Calculated properties

According to SCAN, ZrGeO4 in I41/amd has a volume of 11.9 Å³/atom. Experimentally, ZrGeO4 (I41/a) has a volume of 10.41 Å³/atom (diffraction).

According to r2SCAN, Hf2Fe2Cu in C2/c has a volume of 15.0 Å³/atom.